When rhombohedral ordered In0.4Ga0.6P (space group R3m) (at 2 GPa) is calculated with DFT-PBEsol, the cell length a is 3.933 Å, the length of lattice vector c is 48.46 Å, the ρ is 4.557 g/cc, the mean NN distance is 2.381 Å, the minimum first-shell coordination distance d_min of In is 2.467 Å and the distance from In to its farthest first-shell neighbor is 2.518 Å.
When monoclinic Sc5AlN6 (space group C2/m) (+1.6% biaxial strain in the (001) plane) is calculated with DFT-PBE, the cell length a is 16.57 Å, the b lattice parameter is 3.194 Å, the length of lattice vector c is 5.429 Å, the ρ is 4.128 g/cc, the mean NN distance is 2.193 Å and the minimum first-shell coordination distance d_min of Sc is 2.195 Å.
When rhombohedral Ge2BiSbSe5 (space group R3m) (+0.5% biaxial strain in the (0001) plane) is calculated with rev-vdW-DF2, the cell length a is 4.034 Å, the length of lattice vector c is 50.59 Å, the ρ is 6.085 g/cc, the mean NN distance is 2.773 Å, the minimum first-shell coordination distance d_min of Sb is 2.835 Å and the distance from Sb to its farthest first-shell neighbor is 2.968 Å.
As measured, SnO (Cmc21) has a = 5, b = 5.72, c = 11.12 Å (diffraction, on the paper's own axes). As measured, SnO (P4/nmm) has a density of 6.45 g/cm³ (given as specific gravity). We ran rev-vdW-DF2 on orthorhombic SnO (tin monoxide) (space group Cmc2_1) and found that its cell length a is 4.600 Å, its b lattice parameter is 5.155 Å, its length of lattice vector c is 12.12 Å, its ρ is 6.224 g/cc, its mean NN distance is 2.162 Å and its minimum first-shell coordination distance d_min of O is 2.162 Å.
When monoclinic GeSi2N4 (space group P2_1/m) (+1.6% uniaxial strain along [001]) is calculated with DFT-PBE, the cell length a is 7.779 Å, the b lattice parameter is 2.977 Å, the length of lattice vector c is 7.944 Å, the ρ is 3.861 g/cc, the mean NN distance is 1.761 Å and the minimum first-shell coordination distance d_min of Si is 1.742 Å.
When rhombohedral NdYCr6 (space group R3m) is calculated with DFT-PBE, the cell length a is 5.269 Å and the length of lattice vector c is 48.44 Å.
When tetragonal RhCuAl2 (space group P4/mmm) (-2% biaxial strain in the (001) plane) is calculated with DFT-PBEsol, the cell length a is 2.912 Å, the length of lattice vector c is 6.126 Å, the ρ is 7.045 g/cc, the mean NN distance is 2.566 Å, the minimum first-shell coordination distance d_min of Al is 2.566 Å and the distance from Al to its farthest first-shell neighbor is 2.566 Å.
When monoclinic ZrTi2SnTe8 (space group C2/m) (-0.75% uniaxial strain along [010]) is calculated with PBE+D3(BJ), the cell length a is 12.63 Å, the b lattice parameter is 7.755 Å, the length of lattice vector c is 9.236 Å, the ρ is 6.555 g/cc, the mean NN distance is 2.795 Å and the minimum first-shell coordination distance d_min of Sn is 2.936 Å.
In the lab, MnPt3 (Pm-3m) shows a = 3.89 Å. When L12 MnPt3 (space group Pm-3m) is calculated with DFT (LDA), the cell length a is 3.838 Å, the ρ is 18.80 g/cc and the mean NN distance is 2.714 Å.
When monoclinic ordered PbSe0.875Te0.125 (space group C2/m) is calculated with DFT-r2SCAN, the cell length a is 15.24 Å, the b lattice parameter is 8.798 Å, the length of lattice vector c is 7.626 Å, the ρ is 8.052 g/cc, the mean NN distance is 3.093 Å and the conventional unit cell angle β is 109.4 °.
We ran PBE+D3(BJ) on trigonal Sn4GeS5Se5 (space group P3m1) and found that its cell length a is 3.705 Å, its length of lattice vector c is 29.35 Å, its ρ is 5.249 g/cc, its mean NN distance is 2.616 Å, its minimum first-shell coordination distance d_min of S is 2.517 Å and its distance from S to its farthest first-shell neighbor is 2.597 Å.
We ran DFT-PBE on HfZrO4 (space group P-4m2) (+1% biaxial strain in the (110) plane) and found that its cell length a is 3.619 Å, its length of lattice vector c is 5.299 Å, its ρ is 7.984 g/cc, its mean NN distance is 2.076 Å, its minimum first-shell coordination distance d_min of O is 2.075 Å and its distance from O to its farthest first-shell neighbor is 2.076 Å.
We ran DFT-PBEsol on Ba3HfZr2O9 (space group Cmmm) (+1.5% biaxial strain in the (001) plane) and found that its cell length a is 5.998 Å, its b lattice parameter is 18.00 Å, its length of lattice vector c is 4.148 Å, its ρ is 6.802 g/cc, its mean NN distance is 2.267 Å and its minimum first-shell coordination distance d_min of O is 2.074 Å.
We ran PBE+D3(BJ) on hexagonal ordered W0.75Mo0.25Se2 (space group P-6m2) (at 8 GPa) and found that its cell length a is 3.204 Å, its length of lattice vector c is 24.18 Å, its ρ is 9.884 g/cc, its mean NN distance is 2.507 Å, its minimum first-shell coordination distance d_min of W is 2.509 Å and its distance from W to its farthest first-shell neighbor is 2.510 Å.
We ran DFT-PBEsol on zincblende Sn0.5Ge0.5 (at 4 GPa) and found that its cell length a is 5.979 Å, its ρ is 5.945 g/cc, its mean NN distance is 2.589 Å, its minimum first-shell coordination distance d_min of Ge is 2.589 Å, its distance from Ge to its farthest first-shell neighbor is 2.589 Å and its volume change is -6.233 %.
When tetragonal Sr2BiNbO6 (space group I4/m) (at 2.5 GPa) is calculated with DFT-PBEsol, the cell length a is 5.801 Å, the length of lattice vector c is 8.523 Å, the ρ is 6.636 g/cc, the mean NN distance is 2.127 Å, the minimum first-shell coordination distance d_min of Sr is 2.570 Å and the distance from Sr to its farthest first-shell neighbor is 2.570 Å.
We ran DFT-r2SCAN on tetragonal Bi2TiAlO6 (space group P4/mmm) and found that its cell length a is 3.865 Å, its length of lattice vector c is 7.703 Å, its ρ is 8.497 g/cc, its mean NN distance is 2.056 Å, its minimum first-shell coordination distance d_min of Al is 1.870 Å and its distance from Al to its farthest first-shell neighbor is 1.932 Å.
As measured, Li2SrNb2O7 (Cmcm) has a = 18.007, b = 5.598, c = 5.592 Å (diffraction, on the paper's own axes). When Ruddlesden–Popper Li2SrNb2O7 (space group Cmcm) (+1.5% biaxial strain in the (001) plane) is calculated with DFT-PBE, the cell length a is 18.51 Å, the b lattice parameter is 5.718 Å, the length of lattice vector c is 5.569 Å, the ρ is 4.500 g/cc, the mean NN distance is 2.028 Å and the minimum first-shell coordination distance d_min of O is 1.875 Å.
We ran PBE+D3(BJ) on monoclinic VPtSe4 (space group C2/m) (+1.2% biaxial strain in the (100) plane) and found that its cell length a is 12.31 Å, its b lattice parameter is 3.598 Å, its length of lattice vector c is 6.373 Å, its ρ is 7.696 g/cc, its mean NN distance is 2.516 Å and its minimum first-shell coordination distance d_min of Pt is 2.523 Å.
When tetragonal TiVO4 (space group I-4m2) is calculated with DFT (LDA), the cell length a is 3.721 Å, the length of lattice vector c is 9.229 Å, the ρ is 4.231 g/cc, the mean NN distance is 1.895 Å, the minimum first-shell coordination distance d_min of Ti is 1.903 Å and the distance from Ti to its farthest first-shell neighbor is 1.992 Å.
When hexagonal Ta2Ni3Si (space group P6_3/mmc) is calculated with DFT-PBE, the cell length a is 4.851 Å and the length of lattice vector c is 7.667 Å.
We ran DFT-PBEsol on orthorhombic TiWO5 (space group Amm2) (+2.4% biaxial strain in the (001) plane) and found that its cell length a is 3.851 Å, its b lattice parameter is 3.892 Å, its length of lattice vector c is 12.49 Å, its ρ is 5.529 g/cc, its mean NN distance is 1.906 Å and its minimum first-shell coordination distance d_min of W is 1.816 Å.
When unstrained NiO (NaCl type, rhombohedrally distorted, R-3m) is measured, a = 4.18 Å. When unstrained NiO (trigonal, R-3m) is measured, the density is 6.79 g/cm³ (296 K, X-ray density). We ran DFT-PBE on NiO (space group R-3m) (+3% biaxial strain in the (0001) plane) and found that its cell length a is 3.062 Å, its length of lattice vector c is 6.959 Å, its ρ is 6.587 g/cc, its mean NN distance is 2.114 Å, its minimum first-shell coordination distance d_min of O is 2.114 Å and its distance from O to its farthest first-shell neighbor is 2.114 Å.
When CsAgO (I4/mmm) at ambient pressure is measured, a = 10.243, c = 6.168 Å (diffraction). When CsAgO (KAgO type, I-4) at ambient pressure is measured, the density is 5.1 g/cm³ (directly measured density). We ran DFT-PBEsol on tetragonal CsAgO (space group I4/mmm) (at 4 GPa) and found that its cell length a is 9.647 Å, its length of lattice vector c is 5.909 Å, its ρ is 6.203 g/cc, its mean NN distance is 2.283 Å, its minimum first-shell coordination distance d_min of Cs is 2.813 Å and its distance from Cs to its farthest first-shell neighbor is 2.955 Å.
When hexagonal Sm3CoPt2In3 (space group P-6) is calculated with DFT-PBE, the cell length a is 7.617 Å and the length of lattice vector c is 3.992 Å.
When rhombohedral Zn3InGaO6 (space group R3m) (at 10 GPa) is calculated with DFT-PBE, the cell length a is 3.266 Å, the length of lattice vector c is 41.12 Å, the ρ is 6.253 g/cc, the mean NN distance is 1.959 Å, the minimum first-shell coordination distance d_min of Ga is 1.886 Å and the distance from Ga to its farthest first-shell neighbor is 1.972 Å.
When rhombohedral TiTa2NbC4 (space group R3m) is calculated with DFT-PBEsol, the cell length a is 3.122 Å, the length of lattice vector c is 30.51 Å, the ρ is 10.65 g/cc, the mean NN distance is 2.198 Å, the minimum first-shell coordination distance d_min of Nb is 2.211 Å and the distance from Nb to its farthest first-shell neighbor is 2.226 Å.
We ran DFT-PBE on rhombohedral LaBiCr2O6 (space group R3) (at 5 GPa) and found that its cell length a is 5.517 Å, its length of lattice vector c is 13.20 Å, its ρ is 7.848 g/cc, its mean NN distance is 2.052 Å and its mean bond length between the Bi site and its 6 nearest neighbours is 2.430 Å.
We ran PBE+U on monoclinic LiMnAs2O7 (space group C2) and found that its cell length a is 7.084 Å, its b lattice parameter is 8.294 Å, its length of lattice vector c is 4.862 Å and its conventional unit cell angle β is 108.2 °.
We ran DFT-PBEsol on LaInO3 (space group R-3c) and found that its cell length a is 5.885 Å, its length of lattice vector c is 13.95 Å, its ρ is 7.184 g/cc, its mean NN distance is 2.185 Å and its d_min(In–any atom) is 2.150 Å.
When rhombohedral Li2NbTaO6 (space group R3) is calculated with DFT-PBE, the cell length a is 5.250 Å, the length of lattice vector c is 14.45 Å, the ρ is 5.541 g/cc and the mean NN distance is 1.960 Å.
We ran DFT-PBEsol on orthorhombic RbYCdN2 (space group P222) (-1.2% biaxial strain in the (100) plane) and found that its cell length a is 5.905 Å, its b lattice parameter is 6.046 Å, its length of lattice vector c is 6.600 Å, its ρ is 4.437 g/cc, its mean NN distance is 2.460 Å and its minimum first-shell coordination distance d_min of Cd is 2.364 Å.